With GGA-PBE, we obtain for Ca3Zn6As3BiP2 [P31m, trigonal] (-1.6% uniaxial deformation along [11-20]) a volume of 21.6 Å³ per atom.
With mBJ, we obtain for LaBiAl2O6 [R32, rhombohedral] a calculated band gap of 3.73 eV.
Calculations on Rb2Cs2PBr [R-3m, rhombohedral] (in the unit cell of Rb2Cs2PCl) with LDA yield a bulk modulus of 16 GPa.
Calculations on Co3PdNi2 [P3m1, trigonal] with revPBE yield a calculated band gap of 0.00 eV.
Calculations on BaIn2SbP [P63mc] with GGA-PBE (remark: without LO-TO splitting) yield a highest zone-center phonon of 222 cm⁻¹.
Calculations on CuZnAlSb2 [Pmmm] with r²SCAN yield a formation energy of 0.25 eV per atom.
Calculations on TiMo3CN3 [P3m1, trigonal] with GGA-PBE yield a lattice constant a of 2.881 Å, a lattice constant c of 11.34 Å, a density of 7.939 g/cm³ and a mean distance to the nearest neighbour of 2.151 Å.
Calculations on GdGa3O6 [Cm, monoclinic] with rSCAN (remark: doubtful: it includes the strain energy of another functional's geometry) yield a formation energy of -2.45 eV per atom.
Calculations on a 2D form of MoSe2 (+1% equibiaxial in-plane strain) with HSE06@PBE yield an ionization energy of 5.43 eV.
Calculations on HgTiNSb [P3m1, trigonal] (at a pressure of 6 GPa) with r²SCAN yield a calculated band gap of 0.00 eV.
With PET-OMAD-S (machine-learned potential), we obtain for Bi2O3 [P-3m1, trigonal] (at a pressure of 1.5 GPa) (remark: without LO-TO splitting) a highest zone-center phonon of 411 cm⁻¹.
Calculations on YCrAsS [P4/nmm, tetragonal] with PET-OMat-S (machine-learned potential) (remark: doubtful: it relaxed to a cell whose proportions differ from the given one's by over 8%) yield a bulk modulus of 42 GPa.
With LDA+U, we obtain for Rb3CrH6 [I4/mmm, tetragonal] a largest spin moment on one atom of 2.800 μB.
With LDA, we obtain for GaNbS4 [P2/m, monoclinic] (remark: doubtful: it includes the strain energy of another functional's geometry) a formation energy of -0.81 eV per atom.
Calculations on B3As2Sb [P3m1, trigonal] (-1.6% uniaxial deformation along [0001]) with GGA-PBEsol yield a static dielectric constant of 10.8.
Calculations on Ag2LiScCl6 [Fm-3m, cubic] (at a pressure of 3 GPa) with AM05 yield a calculated smallest direct gap of 1.659 eV.
Calculations on hexagonal CdS (+1.5% biaxial strain parallel to (0001)) with SevenNet-0 (machine-learned potential) yield an energy relative to the unstrained cell of 2.856 meV/atom and a mean in-plane stress, positive in tension of 1.136 GPa.
With PET-OMAD-S (machine-learned potential), we obtain for ZrMo3C2N2 [P-3m1, trigonal] (remark: without LO-TO splitting) a highest zone-center phonon of 703 cm⁻¹.
Calculations on FePtNi6 [Cmcm, orthorhombic] (+1.5% biaxial strain parallel to (010)) with WC yield a magnetic moment of 0.86 μB per atom.
Calculations on Co6HfZr2Si6 [C2/m] (-0.75% uniaxial strain along [100]) with GGA-PBE yield a density of states within about 0.4 eV of the Fermi level of 0.593 states/eV per atom, an energy relative to the unstrained cell of 0.680 meV/atom and a uniaxial stress, positive in tension of -2.000 GPa.
With PBE+D3(BJ), we obtain for SbNbCl8 [C2/m, monoclinic] (at a pressure of 1 GPa) a longest distance from Nb to its first shell of neighbours of 2.530 Å and a change in volume of -5.586 %.
With rigid-ion Morse (force field), we obtain for ordered Mg0.4Zn0.6O [R3m, rhombohedral] (-2.25% biaxial strain parallel to (11-20)) a volume of 11.6 Å³ per atom.
Calculations on Mo2SSe2Te [Pm, monoclinic] (-3% uniaxial deformation along [010]) with rev-vdW-DF2 yield an energy relative to the unstrained cell of 10.55 meV/atom and a uniaxial stress, positive in tension of -5.434 GPa.
With rSCAN, we obtain for a 2D form of TaWS2Se2 a work function of 5.78 eV.
With rev-vdW-DF2, we obtain for AgAuB2C2 [P-3m1, trigonal] a density of 8.644 g/cm³, a mean distance to the nearest neighbour of 1.970 Å, a lattice constant a of 2.757 Å, a lattice constant c of 10.23 Å and a mean distance from the Ag site to its 12 nearest neighbours of 2.706 Å.
With GGA-PBEsol, we obtain for TiSnPt2S8 [C2/m, monoclinic] (remark: doubtful: it includes the strain energy of another functional's geometry) a formation energy of -0.64 eV per atom.
When unstrained BaZr0.5Sn0.5O3 (alloy, Pm-3m) is measured, the band gap is 4.2 eV (UV-vis diffuse reflectance at room temperature). With GGA-PBEsol, we obtain for Ba2ZrSnO6 [P4/mmm, tetragonal] ((110) biaxial strain, ε_∥ = +3.6%, ε_⊥ = 0) a calculated band gap of 2.58 eV.
Calculations on Ti2CN [R-3m, rhombohedral] (-2% biaxial strain parallel to (0001)) with CHGNet 0.3.0 (machine-learned potential) yield an energy relative to the unstrained cell of 9.024 meV/atom and a mean in-plane stress, positive in tension of -7.376 GPa.
With r²SCAN, we obtain for SnSi5 [P3m1, trigonal] (remark: doubtful: the gap is so narrow that the bands may be inverted) an electron effective mass of 0.28 electron masses.
With LDA, we obtain for Li4Fe3CoSe8 [R-3m] a calculated band gap of 0.00 eV.
In the lab, MgGeO3 (Pbca) at ambient pressure shows an optical gap of 5.68 eV (polycrystal, 295 K, diffuse reflectance). With r²SCAN, we obtain for ilmenite-type MgGeO3 [R-3, rhombohedral] (at a pressure of 2.5 GPa) a calculated smallest direct gap of 5.050 eV.
Calculations on ordered Hg0.5Mg0.5Se [P63mc, hexagonal] with GGA-PBEsol yield a volume of 27.6 Å³ per atom.